{"compound": "cubic double perovskite strontium chromium rhenium oxide", "method": "SevenNet-0 (machine-learned potential)", "volume [Å³ per atom]": 12.5}
{"compound": "AgMnSi", "space_group": "F-43m", "method": "DFT-r2SCAN", "volume [Å³ per atom]": 18.0}
{"compound": "NbV2TiSi8", "space_group": "Pmm2", "system": "(001)-plane biaxial strain: -2%", "method": "DFT-PBE", "volume [Å³ per atom]": 13.6}
{"compound": "rocksalt niobium carbide", "space_group": "Fm-3m", "method": "DFT-r2SCAN", "volume [Å³ per atom]": 11.2, "lab value": "volume 11.16 Å³/atom (diffraction)"}